According to r2SCAN, Cr8Rh [I4/mmm] has a magnetic moment of 0.00 μB/atom.
According to r2SCAN, a (21-32)-oriented NSi3V5 surface [P63/mcm] has a work function of 4.21 eV.
At the r2SCAN+rVV10 level, NaH [Fm-3m] shows a volume of 13.6 Å³/atom. As measured, it has a volume of 14.53 Å³/atom (diffraction).
At the r2SCAN level, BaBi2O6 [P-31m] shows a density of 6.88 g/cm³, an energy above competing phases of -10 meV/atom and a cohesive energy of 4.12 eV/atom.
At the r2SCAN+rVV10 level, CdHg3S4 [P-43m] shows a shear modulus of 14 GPa and a Young's modulus of 38 GPa.
At the r2SCAN level, Mg3Al2Se6 [R-3m] shows a volume of 23.1 Å³/atom.
According to PBEsol+DMFT at 600 K with a fixed double counting, Al3Fe8 [R-3m] has a magnetic ions' share of the states at the poorer edge of the gap by DMFT, taken as 0 if there is no gap or a wide band sets it of 0.00 % and a mean lasting moment of the Fe atoms by DMFT of 1.54 μB.
According to r2SCAN, O2PdRh [R-3m] has a volume of 12.0 Å³/atom.
At the r2SCAN level, a (10-10)-oriented Ca2F6Mn surface [P-3m1] shows a surface energy of 0.64 J/m2.
At the r2SCAN level, MgBeO2 [I-42d] shows a formation energy of -2.84 eV/atom.
At the r2SCAN level, As5Ba8H [C2] shows a volume of 35.2 Å³/atom.
At the r2SCAN level, Ca2ZnGe3 [P63/mmc] shows a shear modulus of 37.8 GPa and a Young's modulus of 93 GPa.
At the r2SCAN level, a (10-11)-oriented Al2As2CaO7 surface [R32] shows a surface energy of 0.81 J/m2.
At the r2SCAN level, wolframite-type manganese molybdate [P2/c] shows a formation energy of -2.16 eV/atom. In the lab, MnMoO4 (C2/m) shows a formation enthalpy of -284.8 kcal/mol (298 K, solution calorimetry).
According to r2SCAN, Ta4MoC4 [I4/m] has a bulk modulus of 292 GPa.
According to r2SCAN, BiF6NaRb2 [Fm-3m] has a density of 4.74 g/cm³, an energy above competing phases of 16 meV/atom and a cohesive energy of 3.85 eV/atom.